Calculated properties

1. MnFe3Co (Imm2), (100) surface, 6.0 Å film: PBEsol (remark: doubtful) mean nearest-neighbour distance 2.391 Å, slab thickness d between the centres of the outermost atoms 5.023 Å, shortest interatomic contact 2.352 Å
2. Ba2Pd6GeAs (R-3m, rhombohedral), (11-20) surface plane, 10.0 Å thick film: HSE06 work function 3.76 eV
3. CoPt2Ni4 (R3m, rhombohedral), (11-20) surface plane, 5.2 Å thick film: r2SCAN mean density of states in a window of roughly ±0.2 eV centred on E_F 0.819 states/eV per atom, spin polarization around the Fermi energy -54.36 %, largest atomic spin magnetic moment 2.161 Bohr magnetons
4. WMo3 (Fm-3m), Re substituting for Mo (next to 8 Mo), 1 in 24: r2SCAN (remark: doubtful: the k-mesh, or the interpolation on it, may be too coarse) volumetric strain based on volume per atom 0.036 %
5. U2Co2Sn (P4/mbm, tetragonal): PBEsol net magnetization 0.24 Bohr magnetons per atom
6. RuB2 (Pmmn, orthorhombic), (110) surface plane, 4.9 Å thick film: LDA calculated electronic band gap 0.00 eV; vs experimental value: bulk RuB2 (orthorhombic layered, puckered boron honeycomb, Pmmn): band gap = 0 eV (metallic, no gap)
7. CaPd2Zn2 (P4/mbm), Pt substituting for Pd, 1 in 12: r2SCAN lattice constant a 7.487 Å, c 2.956 Å, average of the 12 shortest interatomic distances from the doping site 2.865 Å, volumetric strain based on volume per atom -0.089 %
8. Cs2SnCl6 (P-3m1): PBEsol compression modulus 10 GPa
9. half-Heusler HoPtSb, neutral point defect V_Sb, 24-atom supercell: HSE06 mean density of states in a window of roughly ±0.4 eV centred on E_F 0.439 states/eV per atom, spin polarization around the Fermi energy -73.85 %, total spin magnetic moment of the cell 31 Bohr magnetons, largest atomic spin magnetic moment 4.027 Bohr magnetons
10. Pd5Pt7Al4 (Amm2): PET-OMat-S (machine-learned potential) cell volume per atom 15.0 Å^3/atom
11. HfNi2Cu (I4/mmm, tetragonal), (100) surface plane, 5.6 Å thick film: AM05 mean density of states in a window of roughly ±0.2 eV centred on E_F 0.912 states/eV per atom
12. FeAl3 (P42/mnm): mBEEF calculated max. energy gap near E_F 0.213 eV, calculated energy separation between the highest filled and lowest empty states 0.213 eV
13. RuCu8Al3 (P3m1, trigonal), neutral point defect V_Al (next to 13 Cu and 1 Ru), 48-atom supercell: HSEsol mean density of states in a window of roughly ±0.4 eV centred on E_F 0.256 states/eV per atom
14. ordered In0.5Ga1.5Al2N3P (Cm, monoclinic): HSE06 (remark: doubtful: it includes the strain energy of another functional's geometry) enthalpy of mixing ΔH_mix from the Cmm2 end members Ga2Al2N3P and In2Al2N3P 15.91 meV per atom
15. YScCu2 (P4/mmm, tetragonal), (110) surface plane, 4.7 Å thick film: HSE06 work function 3.39 eV
16. LiYS2 (I41/amd): EV93 calculated lowest direct band-gap energy E_dir 2.453 eV
17. Sc4BiAsSe2 (P2/m, monoclinic): vdW-DF-cx mean density of states in a window of roughly ±0.4 eV centred on E_F 0.464 states/eV per atom
18. CaIrPtSi2 (P4/nmm, tetragonal): PBEsol cell volume per atom 16.8 Å^3/atom
19. WVS3Te (P3m1, trigonal), point defect As_S (site 5 of 6), 1 in every 18 substituted: HSE06+D3(BJ) (remark: doubtful: the run may have ended in a false, metastable or unconverged electronic or spin state) total spin magnetic moment of the cell 2.99 Bohr magnetons
20. SrCrF6 (R-3m, rhombohedral), (11-20) surface plane, 3.6 Å thick film: HSE06 calculated electronic band gap 3.31 eV
21. V4CrCo (P4/mmm, tetragonal): PET-OMat-S (machine-learned potential) (remark: without LO-TO splitting) ω_max(Γ) 316 cm⁻¹
22. IrCo2Ni2Al5 (P4mm, tetragonal), (110) surface plane, 4.1 Å thick film: r2SCAN mean nearest-neighbour distance 2.455 Å, slab thickness d between the centres of the outermost atoms 2.377 Å, shortest interatomic contact 2.425 Å
23. Ag3Cu (P-6m2), (11-20) surface, 8.4 Å film: MS-B86bl (remark: doubtful: it includes the strain energy of another functional's geometry) surface energy γ 0.94 J/m^2
24. V6Mo (R-3, rhombohedral), (11-20) surface plane, 11.1 Å thick film: HSE06 work function 4.14 eV
25. fluorite-type PtSn2 (Fm-3m), Pd substituting for Sn, 1 in 16: BEEF-vdW mean density of states in a window of roughly ±0.4 eV centred on E_F 0.384 states/eV per atom
26. Ag11CuSn3Sb (Pmm2, orthorhombic), neutral point defect Sb_Ag (site 5 of 6), supercell size: 32 atoms, reference: pure elements: LDA (remark: doubtful: it includes the strain energy of another functional's geometry) formation energy 0.71 eV
27. KNaPH (P3m1, trigonal), (11-20) surface plane, 14.9 Å thick film: HSE06 slab thickness d between the centres of the outermost atoms 13.45 Å, shortest interatomic contact 1.434 Å
28. Cu2HgSiS3Se (Cm, monoclinic), (010) surface plane, 11.6 Å thick film: MS0 VBM depth below vacuum 5.61 eV
29. Ti5Si (Cmmm, orthorhombic): r2SCAN ΔH_f -0.29 eV/atom
30. Hf2SnS5Te (P3m1, trigonal), neutral point defect V_S (site 3 of 5), 36-atom supercell: rev-vdW-DF2 mean density of states in a window of roughly ±0.4 eV centred on E_F 0.262 states/eV per atom
31. Ni6Zn2Ge, (10-10) film, about 12 Å thick (on the ordered crystal's own axes): r2SCAN mean density of states in a window of roughly ±0.2 eV centred on E_F 0.791 states/eV per atom
32. W2B (I4/mcm, tetragonal), point defect Se_B, 1 in every 8 substituted: r2SCAN lattice constant a 5.637 Å, c 4.786 Å, average of the 10 shortest interatomic distances from the doping site 2.535 Å, volumetric strain based on volume per atom 3.318 %